DFT results

LiNiF<sub>3</sub> (R-3) | PBEsol | largest atomic spin magnetic moment: 1.572 μB
rocksalt SrS | LDA | calculated direct gap E<sub>g</sub>,dir: 2.748 eV; vs experimental value: smallest direct gap 4.83 eV (NaCl structure, 2 K, at X)
Al<sub>3</sub>In<sub>2</sub>GaSe<sub>6</sub> (Cm) | HSE06+D3 | cell volume per atom: 27 Å³/atom
AuSn<sub>2</sub>Bi(11-20) slab (R-3m), t<sub>film</sub> = 4.2 Å | PBEsol (remark: doubtful) | DOS within ~0.2 eV of E<sub>F</sub>: 0.409 states/eV per atom
La4Pd3Ag (Pmm2), Co substituting for Pd (site 1 of 3), 1 in 12 | r²SCAN | a-axis lattice constant: 3.990 Å | lattice parameter b: 4.710 Å | length of lattice vector c: 11.12 Å | average distance from the impurity site to the 9 nearest atoms: 3.035 Å | lattice volume change on a per-atom basis: -1.130 %
Y<sub>5</sub>SbBi<sub>4</sub> (Immm), neutral H<sub>i</sub> center, calculated in a cell of 30 atoms | HSE12 | DOS within ~0.4 eV of E<sub>F</sub>: 0.142 states/eV per atom
CaMgAl(10-10) slab (P-62m), t<sub>film</sub> = 6.8 Å | WC (remark: doubtful) | DOS within ~0.2 eV of E<sub>F</sub>: 0.816 states/eV per atom
La<sub>2</sub>Ir<sub>4</sub>AsP<sub>3</sub> (P-4m2), Sn<sub>As</sub> center, 1 out of 4 | MS0 (remark: doubtful: it includes the strain energy of another functional's geometry) | ΔE<sub>sub</sub>: 1.5 eV
SrPdTe (P-6m2), neutral V<sub>Te</sub> center (site 2 of 2), calculated in a cell of 36 atoms | PBEsol | DOS within ~0.4 eV of E<sub>F</sub>: 0.178 states/eV per atom
K2NiF4-type K<sub>2</sub>CoF<sub>4</sub>(001) slab, t<sub>film</sub> = 19.6 Å | PBEsol+DMFT | largest persistent d-electron local moment in the paramagnet: 2.924 μB | instantaneous d-shell moment (maximum over sites): 2.937 μB
BaRh<sub>2</sub>Zn (R3m) | PET-OMat-S (machine-learned potential) | K<sub>0</sub>: 69 GPa
RuSn<sub>2</sub> (I4/mcm), W<sub>Sn</sub> center, 25% W substitution | r²SCAN | DOS within ~0.4 eV of E<sub>F</sub>: 0.550 states/eV per atom
RbNaZnS2 (C2/c) | HSE06 | calculated widest DOS gap near the Fermi level E<sub>F</sub>: 3.463 eV | calculated occupied-unoccupied gap: 3.463 eV
Sc2ZnVO6 (P1), F substituting for O (site 3 of 6), 1 in 18 | r2SCAN+rVV10 (remark: doubtful) | calculated widest DOS gap near the Fermi level E<sub>F</sub>: 1.914 eV
Cr<sub>2</sub>NbMoN<sub>4</sub> (P3m1) | r2SCAN+rVV10 (remark: doubtful: a missing or small moment may come from starting with too little spin, or none) | DOS within ~0.4 eV of E<sub>F</sub>: 0.504 states/eV per atom
PdPS (P2<sub>1</sub>3) | SOGGA11 | DOS within ~0.4 eV of E<sub>F</sub>: 0.447 states/eV per atom
Bi<sub>2</sub>OS<sub>2</sub> (Cmc2<sub>1</sub>), neutral V<sub>S</sub> center (3-fold site), calculated in a cell of 30 atoms | HSE06 | calculated widest DOS gap near the Fermi level E<sub>F</sub>: 1.402 eV | calculated occupied-unoccupied gap: 1.402 eV; vs experimental value: undoped Bi2OS2 (tetragonal layered, CeOBiS2 type, P4/nmm): band gap 0.99 eV (powder, diffuse reflectance)
SbTeBr (P3m1), free-standing 2D crystal, number of layers: 1 | r2SCAN+D3(BJ) (remark: doubtful) | directionally averaged hole effective mass (harmonic mean): 0.778 m_e
In<sub>6</sub>GaP<sub>4</sub>As<sub>3</sub> (P1), neutral In<sub>P</sub> center (site 3 of 4), calculated in a cell of 28 atoms | PBEsol | calculated occupied-unoccupied gap: 0.000 eV
UAuCu<sub>4</sub> (F-43m) | mTASK (remark: not the ground state) | DOS within ~0.4 eV of E<sub>F</sub>: 0.914 states/eV per atom | spin polarisation in the vicinity of the Fermi level: 54.44 % | largest atomic spin magnetic moment: 2.262 μB
MgZr<sub>2</sub>Ti(110) slab (P4/mmm), t<sub>film</sub> = 6.4 Å | SOGGA | DOS within ~0.2 eV of E<sub>F</sub>: 1.552 states/eV per atom
Ag<sub>3</sub>Zn<sub>3</sub>In(0001) slab (P6<sub>3</sub>/m), t<sub>film</sub> = 7.0 Å | HSE06 (remark: doubtful) | DOS within ~0.2 eV of E<sub>F</sub>: 0.280 states/eV per atom
Sc<sub>2</sub>S<sub>3</sub>(001) slab (Fddd), t<sub>film</sub> = 10.9 Å | r²SCAN | ionization energy: 5.8 eV
Cs<sub>2</sub>Al<sub>2</sub>P<sub>2</sub>S (C2/m), neutral V<sub>S</sub> center, 35-atom cell, chemical potentials of the pure elements | r²SCAN | E<sub>f</sub>: 3.8 eV
SrSiO3 (Pm-3m), Nb substituting for Si, 7.14% Nb | r²SCAN | net spin magnetic moment per cell: 1 μB | largest atomic spin magnetic moment: 0.553 μB
PbSnSe<sub>2</sub>(001) slab (P4/nmm), t<sub>film</sub> = 12.1 Å | HSE06 | EA: 3.1 eV
LiSc<sub>2</sub>NbO<sub>6</sub> (R3), neutral V<sub>Nb</sub> center, calculated in a cell of 40 atoms | B3PW91 | calculated widest DOS gap near the Fermi level E<sub>F</sub>: 2.526 eV | calculated occupied-unoccupied gap: 1.946 eV | net spin magnetic moment per cell: 5 μB | largest atomic spin magnetic moment: 0.704 μB
V<sub>3</sub>Cr<sub>5</sub> (Im-3m) | r²SCAN | DOS within ~0.4 eV of E<sub>F</sub>: 0.764 states/eV per atom
Li<sub>3</sub>SrNb<sub>4</sub>O<sub>12</sub> (Im-3), neutral V<sub>O</sub> center, calculated in a cell of 40 atoms | HSE06 | DOS within ~0.4 eV of E<sub>F</sub>: 0.152 states/eV per atom
CuO (P4<sub>2</sub>/mmc), Pb<sub>Cu</sub> center, 25% Pb substitution | PBEsol | DOS within ~0.4 eV of E<sub>F</sub>: 0.470 states/eV per atom
YGaAl<sub>2</sub> (P4/mmm), Sn<sub>Al</sub> center, 1 out of 16 | HSE06 | DOS within ~0.4 eV of E<sub>F</sub>: 0.303 states/eV per atom
ZrFe<sub>4</sub>SiGe (Cmmm) | HISS (remark: doubtful) | cell volume per atom: 14 Å³/atom